Computed values

compound	space group	system	functional	remark	result	expt.
TiCaGe₂O₇	No. 5	-	BEEF-vdW	doubtful	hole conductivity effective mass (directional harmonic mean) 2.417 mₑ	-
AuCl3	P21/c	-	r2SCAN+D3(BJ)	doubtful	hole conductivity effective mass (directional harmonic mean) 2.146 mₑ	-
15R-ZnS	No. 160	uniaxially strained by +1.5% along [0001]	PBEsol	-	hole conductivity effective mass (directional harmonic mean) 0.420 mₑ; energy relative to the unstrained structure 1.554 meV/atom; uniaxial stress (tension positive) 1.882 GPa	unstrained ZnS (phase not stated): hole mass 0.58 m_e
CH₇Ga₃O	No. 2	-	MS-B86bl	doubtful	hole conductivity effective mass (directional harmonic mean) 0.929 mₑ	-
NbCs₂O₃F	No. 107	-	PBEsol	-	hole conductivity effective mass (directional harmonic mean) 1.660 mₑ	-
Sr₂HFBr₂	No. 115	cell parameters taken from Ba₂HFBr₂	HSE06	doubtful	hole conductivity effective mass (directional harmonic mean) 1.271 mₑ	-
AgScSe₂	No. 12	-	optB86b-vdW	-	hole conductivity effective mass (directional harmonic mean) 0.291 mₑ	-
Se₂S	No. 1	biaxial ε∥ = -1.2%, (001) plane	r2SCAN+D3(BJ)	doubtful	hole conductivity effective mass (directional harmonic mean) 1.401 mₑ	-
wurtzite InP	No. 186	-	r2SCAN+D3(BJ)	-	hole conductivity effective mass (directional harmonic mean) 0.208 mₑ	InP (P63mc): hole mass 0.25 m_e (nanostructure, in the basal plane, magneto-photoluminescence up to 29 T)
ordered In₀.₂₅Ga₀.₇₅N	No. 160	-	r2SCAN	-	hole conductivity effective mass (directional harmonic mean) 0.399 mₑ	-
BiAsO₄	No. 141	-	r2SCAN	doubtful	hole conductivity effective mass (directional harmonic mean) 0.787 mₑ	-
Ag2ZnSiS4	Pc	+1% uniaxial strain along [001]	PBEsol	-	hole conductivity effective mass (directional harmonic mean) 0.797 mₑ; energy relative to the unstrained structure 0.341 meV/atom; uniaxial stress (tension positive) 0.582 GPa	-